Simulation summary

Formula & Space group & Case & Method & Remark & Result & experiment \\
\hline
YRu$_3$AlSn & P$\bar{6}$m2 & - & PET-OMat-S (machine-learned potential) & - & formation energy -0.25 eV/atom & - \\
FeAg$_3$ & Pm$\bar{3}$m & - & DFT (LDA) & not the ground state & volume 15.1 Å³/atom & - \\
NbRh2Al & Fm-3m & - & MS1 & - & formation energy -0.71 eV/atom & - \\
pentafluorophenylsilver & Cmcm & +1.12% shear strain between [001] and [100] & HSE06+D3 & - & calculated smallest direct gap 4.687 eV; hole mass (harmonic mean over directions) 1.025 m_e; energy relative to the unstrained cell 0.056 meV/atom; shear stress 0.038 GPa & - \\
KH2PO3S & Cm & +2% biaxial strain in the (001) plane & LAK & - & volume 14.5 Å³/atom & unstrained KH2PO3S (Cm): volume = 14.40 Å³/atom (293 K, diffraction) \\
ScTlS$_2$O$_8$ & P$\bar{3}$m1 & - & DFT-r2SCAN & - & volume 15.8 Å³/atom & - \\
Ag$_2$HfCl$_6$ & R$\bar{3}$ & - & DFT (LDA) & - & lowest optical phonon at the zone centre (negative if imaginary) 46.67 cm⁻¹ & - \\
ordered Mo$_{0.75}$W$_{0.25}$O$_3$ & Cm & +3% biaxial strain in the (001) plane, other dimensions held & r2SCAN+rVV10 & - & calculated smallest direct gap 2.384 eV & - \\
MgTaCo2 & Fm-3m & on the lattice of MgTaRu2 & DFT-r2SCAN & - & elastic Debye temperature 382.2 K & - \\
MnCo$_2$Sn & Fm$\bar{3}$m & - & DFT-r2SCAN & - & density of states within about 0.2 eV of the Fermi level 0.434 states/eV per atom; mean Fermi velocity 4.860 10⁵ m/s; spin polarisation near the Fermi level 17.52 %; largest spin moment on one atom 3.466 μB; orbital moment of the most magnetic element 0.019 μB & ordered moment = 3.6 μB (L2_1, for Mn) \\
TaMoCN & P3m1 & - & PET-OMat-S (machine-learned potential) & - & bulk modulus 330 GPa & - \\
Zr$_2$Sn & Pnma & - & DFT-r2SCAN & - & volume 22.3 Å³/atom & - \\
PbMg$_5$Se$_4$Te$_2$ & P3m1 & - & DFT-r2SCAN & - & calculated smallest direct gap 1.931 eV & - \\
Fe$_3$CoSi$_4$ & R3 & - & MACE-MPA-0 (machine-learned potential) & - & shear modulus (Hill average) 134.1 GPa; Young's modulus (Hill average) 330.7 GPa; elastic constant C11 379.1 GPa; elastic constant C12 108.1 GPa; elastic constant C13 119.8 GPa; elastic constant C33 403.6 GPa & - \\
LiAgSr$_2$Te$_2$F$_2$ & P$\bar{4}$m2 & - & LMBJ & - & hole mass (harmonic mean over directions) 0.665 m_e & - \\
C$_{14}$H$_8$ClNO$_2$ & P2$_1$2$_1$2$_1$ & at 4.5 GPa & DFT (LDA) & - & volume 8.2 Å³/atom & C14H8ClNO2 (P212121) at ambient pressure: volume = 10.99 Å³/atom (294 K, diffraction) \\
GdHgAsO & P4/nmm & - & LC-ωPBE & doubtful: differences from other cells or methods may come from unequal k-meshes, smearings or other settings & calculated band gap 5.74 eV & - \\
Mn$_6$FeGaC$_2$ & Fm$\bar{3}$m & - & MACE-MPA-0 (machine-learned potential) & - & volume 11.1 Å³/atom & - \\
YInCl6 & C2/c & - & r2SCAN+D3(BJ) & doubtful & hole mass (harmonic mean over directions) 2.058 m_e & - \\
FeRhCu2 & P4/mmm & - & PET-OMat-S (machine-learned potential) & - & lowest optical phonon at the zone centre (negative if imaginary) 151.1 cm⁻¹ & - \\
C4H10N2O4 & Pccn & -1% biaxial strain in the (010) plane & r2SCAN+D3(BJ) & - & volume 8.2 Å³/atom & unstrained C4H10N2O4 (Pccn): volume = 8.60 Å³/atom (293 K, diffraction) \\
Mn$_3$P & I$\bar{4}$ & +1.6% uniaxial strain along [001], other dimensions held & DFT-HSE06 & - & calculated band gap 0.00 eV & unstrained Mn3P (I-4): band gap = 0 eV (a metal, no gap) \\
InScZnO$_4$ & R3m & - & MACE-MPA-0+D3(BJ) (machine-learned potential) & - & lowest optical phonon at the zone centre (negative if imaginary) 76.86 cm⁻¹ & - \\
Fe$_2$Ni & P$\bar{3}$m1 & -1% biaxial strain in the (11-20) plane & EAM (force field) & - & energy relative to the unstrained cell 2.604 meV/atom; mean in-plane stress, positive in tension -3.877 GPa & - \\
cubic potassium manganese chloride & - & at 4 GPa & PBEsol+SOC & - & net magnetic moment 0.00 μB/atom & - \\
NiTlSe & C2/m & - & DFT-r2SCAN & - & volume 22.4 Å³/atom & - \\
Nb$_2$IrCo & R$\bar{3}$m & - & MACE-MPA-0 (machine-learned potential) & - & volume 15.8 Å³/atom & - \\
Rb$_2$CaZn$_2$S$_4$ & C2/m & - & DFT-PBEsol & - & lowest optical phonon at the zone centre (negative if imaginary) 57.72 cm⁻¹ & - \\
Lu$_4$AuCu$_2$Ga & R$\bar{3}$m & - & r2SCAN+SOC & - & density of states within about 0.2 eV of the Fermi level 0.542 states/eV per atom & - \\
TiWCo$_2$Si$_4$ & P2/m & - & mBEEF & - & density of states within about 0.2 eV of the Fermi level 0.488 states/eV per atom; spin polarisation near the Fermi level 4.65 %; largest spin moment on one atom 0.610 μB & - \\
Ca2MgSi2S7 & P-421m & - & DFT-r2SCAN & - & mean electron effective mass 0.61 m_e & - \\
La$_3$FeAl$_2$O$_9$ & Cmmm & +1.6% uniaxial strain along [010], other dimensions held & DFT-r2SCAN & - & net magnetic moment 0.33 μB/atom & - \\